{"compound": "Ni3TeO6", "space_group": "R3", "method": "r2SCAN+U", "formation energy per atom [eV per atom]": -1.26, "experiment": "formation enthalpy -1265 kJ/mol (powder, 298 K, transpiration vapour pressure)"}
{"compound": "C9 Cd2 Ta9", "space_group": "I4/mmm, no. 139", "method": "DFT (r2SCAN)", "formation energy per atom [eV per atom]": -0.53}
{"compound": "bismuth oxyiodate", "space_group": "Pca2_1, no. 29", "method": "r2SCAN+rVV10", "formation energy per atom [eV per atom]": -0.86}
{"compound": "P2 Se6 Sr2", "space_group": "P2_1/c, no. 14", "method": "DFT (r2SCAN)", "formation energy per atom [eV per atom]": -1.14}
{"compound": "K1 Li12 Na1 S7", "space_group": "P-6, no. 174", "method": "r2SCAN+rVV10", "formation energy per atom [eV per atom]": -1.45}
{"compound": "NbMoIrPt", "space_group": "Pmm2", "method": "DFT (LDA)", "formation energy per atom [eV per atom]": -0.49}
{"compound": "cubic tin tungstate", "method": "r2SCAN+rVV10", "formation energy per atom [eV per atom]": -2.02, "experiment": "SnWO4 (phase not stated): formation enthalpy -1163 kJ/mol, or -2.009 eV/atom (298 K)"}
{"compound": "Ga1 Pd1", "space_group": "Pm-3m, no. 221", "method": "DFT (r2SCAN)", "formation energy per atom [eV per atom]": -0.56, "experiment": "Ga1 Pd1 (P213): formation enthalpy -143 kJ/mol, or -0.742 eV per atom (give or take 0.024, by high-temperature direct synthesis calorimetry)"}
{"compound": "As1 Cu1 Mg1", "space_group": "P4/nmm, no. 129", "method": "hybrid DFT (HSE06)", "formation energy per atom [eV per atom]": -0.47}
{"compound": "magnesium monohydride", "space_group": "Fm-3m, no. 225", "method": "DFT (PBE)", "formation energy per atom [eV per atom]": 0.23}
{"compound": "O6 P1 V1 Zn1", "space_group": "P1, no. 1", "method": "DFT (r2SCAN)", "formation energy per atom [eV per atom]": -2.29}
{"compound": "Au1 Cu1 Mn3", "space_group": "I4mm, no. 107", "method": "DFT (r2SCAN)", "formation energy per atom [eV per atom]": -0.20}